Calculated properties

Q: What does hybrid DFT (HSE06) give for ZrCuSiAs-type ZnLaAsO [P4/nmm]?
A: The computed band gap is 1.36 eV.
In the lab, ZnLaAsO (P4/nmm) shows a band gap of 1.5 eV (tetragonal ZrCuSiAs-type, quoted from earlier work).

Task: estimate the SevenNet-0 (machine-learned potential) result for GdKSe₂ [R-3m].
Answer: volume 30.4 Å³/atom

Task: estimate the DFT (PBEsol) result for Co10CuPd [P-6m2] (1 + 1 superlattice).
Answer: density of states within about 0.4 eV of the Fermi level 0.973 states/eV per atom, spin polarisation near the Fermi level -48.54 % and largest spin moment on one atom 1.682 μB

Q: What does rVV10 give for NbHfSeSTe₂ [P3m1] (2 + 2 superlattice)?
A: The formation energy is -0.85 eV/atom.